GdScO3 in Pnma
functional: B3LYP
calculated min. direct gap: 6.34 eV

LiSrBO3 in P21/c, at the r²SCAN equilibrium geometry
functional: DD-RSH-CAM with spin-orbit coupling
calculated min. direct gap: 8.81 eV

alpha-Mn3O4, geometry optimized at the r²SCAN+U level
functional: hybrid DFT (HSE06)
calculated min. direct gap: 2.79 eV

orthorhombic BiNbO4
functional: r2SCAN+rVV10, corrected for spin-orbit coupling
calculated min. direct gap: 3.29 eV
observed: BiNbO4 (P-1): optical gap 3.36 eV (at an unstated temperature, by diffuse reflectance, on a polycrystal)